DFT results

We ran r2SCAN+rVV10 on tetragonal LaOF and found that its volume is 15.7 Å³/atom. In experiments on it, the volume is 16.32 Å³/atom (diffraction).
When Al1 I4 Nb1 Se4 (#2) is calculated with DFT-HSE06, the calculated band gap is 0.00 eV.
When NiAs-type CuSn is calculated with DFT-r2SCAN, the net magnetic moment is 0.00 μB/atom.
We ran DFT-r2SCAN on K3Os2O7 (I4/mmm) and found that its volume is 13.3 Å³/atom.